First-principles data

formula	space group	system	functional	result	lab value
tetragonal cesium potassium magnesium selenide CsKMgSe2	#115	-	vdW-DF-C09	ΔH_f -1.0 eV per atom	-
trigonal Lu2ScIn9 intermetallic	#164	(11-20) in-plane biaxial strain of -0.8%	GGA-PBE	density of states N(E) averaged over approximately E_F ± 0.4 eV 0.438 states/eV per atom; mean biaxial stress (tension positive) -0.817 GPa	-
LiNbO3-type MgTiO3	R3c	-	r²SCAN+rVV10	atomic volume 10 Å3/atom	MgTiO3 (R-3): volume = 10.25 Å³/atom (diffraction)
tetragonal Mn2ZnAl intermetallic	#123	shear strain of +0.75% between the [110] and [001] directions	GGA-PBE	theoretical electronic band gap 0.0 eV	-